Simulation summary

According to hybrid DFT (HSE06), SnZnCu2SeS3 in P1, triclinic has a magnetic moment of 0.00 μB per atom.
According to DFT (r2SCAN), Th3CaC6 in R3c, rhombohedral has a magnetic moment of 0.00 μB per atom.
According to DFT (r2SCAN), Ge4Mo3N9 in Pm, monoclinic has a magnetic moment of 0.00 μB per atom.
At the r2SCAN+rVV10 level, Ge2Te3 in R-3m, rhombohedral shows a magnetic moment of 0.00 μB per atom.
At the r2SCAN+U level, MoO2 in Fm-3m, cubic shows a magnetic moment of 0.67 μB per atom.
According to DFT (r2SCAN), NbTiO4 in I-4m2, tetragonal (remark: the magnetic order is undecided) has a magnetic moment of 0.11 μB per atom.
According to r2SCAN+rVV10, Al2MgSiP4 in Pmc21, orthorhombic has a magnetic moment of 0.00 μB per atom.
According to DFT (r2SCAN), ScRh2In in Fm-3m has a magnetic moment of 0.00 μB per atom.
According to DFT (r2SCAN), FeZn3 in R-3m has a magnetic moment of 0.00 μB per atom.
According to DFT (r2SCAN), GeO2 in I-42d, tetragonal has a magnetic moment of 0.00 μB per atom.
According to r2SCAN+U, Cu2CdWO6 in Pbca has a magnetic moment of 0.00 μB per atom.
At the DFT (r2SCAN) level, Al4GaAs5 in R3m, rhombohedral shows a magnetic moment of 0.00 μB per atom.
At the hybrid DFT (HSE06) level, Ta2MgO4 in Pnnm, orthorhombic shows a magnetic moment of 0.00 μB per atom.
At the r2SCAN+U+rVV10 level, AlMoF6 in P21/c (remark: the magnetic order is undecided) shows a magnetic moment of 0.38 μB per atom.
According to r2SCAN+rVV10, GaSO3Cl2F in P1, triclinic has a magnetic moment of 0.00 μB per atom.
According to DFT (r2SCAN), TaTi2Hf3N6 in P63/mmc, hexagonal has a magnetic moment of 0.00 μB per atom.
At the r2SCAN+rVV10 level, lithium-intercalated graphite (LiC6) shows a magnetic moment of 0.00 μB per atom.
At the r2SCANh level, W4Zn4Li2SiO16F6 in C2/m, monoclinic shows a magnetic moment of 0.00 μB per atom.
According to DFT (r2SCAN), AlCsSe2 in C2/c, monoclinic has a magnetic moment of 0.00 μB per atom.
At the DFT (r2SCAN) level, Zn2CdAg in Cmcm, orthorhombic shows a magnetic moment of 0.00 μB per atom.
According to DFT (r2SCAN), Al4GaCuW2 in P2221, orthorhombic has a magnetic moment of 0.00 μB per atom.
At the r2SCAN+U level, cubic perovskite FeBaO3 shows a magnetic moment of 0.80 μB per atom. Measurements on it find a saturation moment per atom of 0.7 μB (cubic perovskite, powder, in a saturating field, magnetisation).
At the DFT (r2SCAN) level, ScBiTeO6 in P-31c, trigonal shows a magnetic moment of 0.00 μB per atom.
According to DFT (r2SCAN), UIn2N4 in Fd-3m, cubic has a magnetic moment of 0.00 μB per atom.
At the DFT (r2SCAN) level, V5Si3B in P63/mcm, hexagonal shows a magnetic moment of 0.00 μB per atom.
According to DFT (r2SCAN), NiV2N3 in P63/mcm has a magnetic moment of 0.00 μB per atom.
At the DFT (r2SCAN) level, Ta3Hf2LiP6 in P63/mcm, hexagonal shows a magnetic moment of 0.00 μB per atom.
According to r2SCAN+rVV10, irarsite (IrAsS) in P213 has a magnetic moment of 0.00 μB per atom.
According to rev-vdW-DF2, PdO2 in Pnma has a magnetic moment of 0.00 μB per atom.
At the DFT (PBEsol) level, Be3CoCr3B2 in P-62m, hexagonal shows a magnetic moment of 0.20 μB per atom.
According to r2SCAN+rVV10, MgGa2SiAs4 in I-4 has a magnetic moment of 0.00 μB per atom.
At the DFT (r2SCAN) level, TaTiSrKO6 in F-43m, cubic shows a magnetic moment of 0.00 μB per atom.